{"formula": "BaI2", "sg": "Fm-3m", "xc": "r²SCAN+rVV10", "volume [Å^3/atom]": 46.7, "observed": "BaI2 (Pnma): volume = 42.18 Å³/atom (diffraction)"}
{"formula": "As3Sr2Zn2", "sg": "C2/m", "xc": "r2SCAN", "ρ [g/cm^3]": 5.25, "energy relative to the most stable decomposition products [meV atom⁻¹]": -2, "cohesive energy [eV atom⁻¹]": 3.12}